Computed values

1. hexagonal Mg₃BN₃ (#176): PBEsol (remark: without LO-TO splitting) highest zone-center phonon 1010 cm-1
2. TlRhF6 (R-3): N12 (remark: doubtful: it includes the strain energy of another functional's geometry) formation energy -1.7 eV/atom
3. trigonal Ga₃AlAsSb₃ (#156), -1% uniaxial strain along [11-20]: MVS computed band gap 0.4 eV
4. KTaO3 (Pm-3m): LDA mean electronic relative permittivity 5.471, long-wavelength refractive index (mean over directions) 2.339, birefringence (extraordinary less ordinary index) 0.000 [measured: electronic permittivity = 4.3 (single crystal, infrared reflectivity), refractive index = 2.24 (cubic, single crystal, at 623 nm)]
5. orthorhombic Al₃PAsSb (#21): PBEsol (remark: doubtful) mean electronic relative permittivity 10.18, mean lattice thermal conductivity at 300 K 24.87 W/(m K), mean lattice thermal conductivity at 300 K with a single isotope of each element 25.13 W/(m K), long-wavelength refractive index (mean over directions) 3.190
6. tetragonal Ca₂Pd (#139): WC+SOC mean Fermi velocity 4.780 10⁵ m/s
7. orthorhombic HfTi₃Zr₄N₂ (#69): r2SCAN density 7.007 g/cm³, mean distance to the nearest neighbour 2.341 Å, lattice constant a 8.343 Å, lattice constant b 8.742 Å, lattice constant c 9.293 Å, mean distance from Hf to its 2 nearest neighbours 2.249 Å
8. full-Heusler TiFe2Ge (Fm-3m), on the lattice of TiFe2Si: LDA largest spin moment on one atom 0.000 μB
9. tetragonal BeS (#129), on the lattice of BeSe: r2SCAN+D3(BJ) mean distance to the nearest neighbour 2.152 Å, mean distance from the S site to its 4 nearest neighbours 2.152 Å
10. tetragonal ordered Sn₀.₁₂₅Si₀.₈₇₅ (#121): M11 computed smallest direct gap 5.166 eV
11. wurtzite GaN, +2% biaxial strain in the (10-10) plane: AM05 computed band gap 1.6 eV [measured: unstrained GaN (P63mc): band gap = 3.39 eV (300 K)]
12. cubic FeIr₇ (#225), at 10 GPa: r2SCAN (remark: not the ground state; without LO-TO splitting) highest zone-center phonon 228 cm-1
13. Pt2Ge (I4/mmm): PBEsol resistivity from phonons at 300 K (in the basal plane) 7.023 μΩ cm, resistivity from phonons at 300 K (along c) 4.596 μΩ cm, electron-phonon coupling constant λ 0.276, electrons' mean free path at 300 K 23.24 nm
14. C15 ZrCo₂: PBEsol+DMFT largest lasting moment of a d shell in the paramagnet 0.222 μB, largest instantaneous moment of a d shell 1.479 μB, mass enhancement of the quasiparticles 1.411
15. monoclinic ordered Ga₂Te₂.₅S₀.₅ (#8): HSE06 (remark: doubtful: it includes the strain energy of another functional's geometry) energy of mixing from Ga2S3 and Ga2Te3 in the I41md structure -0.763 meV/atom
16. monoclinic KAsF₄ (#5): G0W0+BSE binding energy of the lowest direct exciton 2.234 eV, energy of the lowest bright exciton 6.330 eV, refractive index at 589 nm with excitons 1.507
17. triclinic Ba₄BiAs₃O₁₀ (#1): r2SCAN formation energy -2.2 eV/atom
18. cubic Ag (#225), +3% biaxial strain in the (111) plane, other dimensions held: r2SCAN resistivity at 300 K 2 μΩ cm [measured: unstrained Ag (Fm-3m): resistivity = 1.6 μΩ cm (bulk)]
19. HgBe3S2Se2 (Pmm2), +1.6% biaxial strain in the (001) plane: LAK computed smallest direct gap 1.989 eV
20. rhombohedral AlBP₂ (#160), +1.2% shear strain between [1-100] and [0001]: HSE06 computed smallest direct gap 2.395 eV
21. monoclinic Ag₂ZnSiSe₂S₂ (#7): PBEsol formation energy -0.4 eV/atom
22. orthorhombic PtRh₂Al₄ (#65): PBEsol resistivity at 300 K 12 μΩ cm
23. tetragonal Nb₄N₅ (#87), -0.8% biaxial strain in the (001) plane: r2SCAN lattice constant a 6.828 Å, lattice constant c 4.293 Å, density 7.329 g/cm³, mean distance to the nearest neighbour 2.107 Å, shortest distance from Nb to its first shell of neighbours 2.070 Å, longest distance from Nb to its first shell of neighbours 2.205 Å [measured: unstrained Nb4N5 (I4/m): a = 6.853, c = 4.27 Å (powder)]
24. orthorhombic Nb₅Ni (#65), +2% biaxial strain in the (001) plane: MACE-MPA-0 (machine-learned potential) volume 17 Å³/atom [measured: unstrained Nb5Ni (Fd-3m): volume = 16.44 Å³/atom (diffraction)]
25. tetragonal Ti₅Rh (#123): PET-OMAD-S (machine-learned potential) shear modulus (Hill average) 40.87 GPa, Young's modulus (Hill average) 109.9 GPa, elastic constant C11 172.9 GPa, elastic constant C12 96.77 GPa, elastic constant C13 96.68 GPa, elastic constant C33 139.9 GPa
26. TiMoRu3Ir3 (P4mm): PBEsol formation energy -0.3 eV/atom
27. tetragonal Rb₂MgSiSe₄ (#121): r2SCAN volume 29 Å³/atom
28. tetragonal CaZr₂Ir₂ (#139), +1.5% biaxial strain in the (001) plane: rev-vdW-DF2 density of states within about 0.2 eV of the Fermi level 0.749 states/eV per atom, energy relative to the unstrained cell 4.828 meV/atom, mean in-plane stress, positive in tension 2.211 GPa
29. monoclinic Cd₂HgSe₂S (#8): r2SCAN density 6.106 g/cm³, mean distance to the nearest neighbour 2.597 Å, lattice constant a 15.85 Å, lattice constant b 4.294 Å, lattice constant c 10.20 Å, β of the conventional cell 105.4 °
30. trigonal Ta₂TiCo₉ (#164), +3% biaxial strain in the (0001) plane: HSE06 density of states within about 0.4 eV of the Fermi level 0.275 states/eV per atom, energy relative to the unstrained cell 34.80 meV/atom, mean in-plane stress, positive in tension 15.23 GPa
31. ZrZn (Pm-3m): HSE06 (remark: doubtful) computed band gap 0.3 eV
32. cubic BeCd₃Te₄ (#215): PBEsol highest zone-centre vibration of the computed cell 403.1 cm⁻¹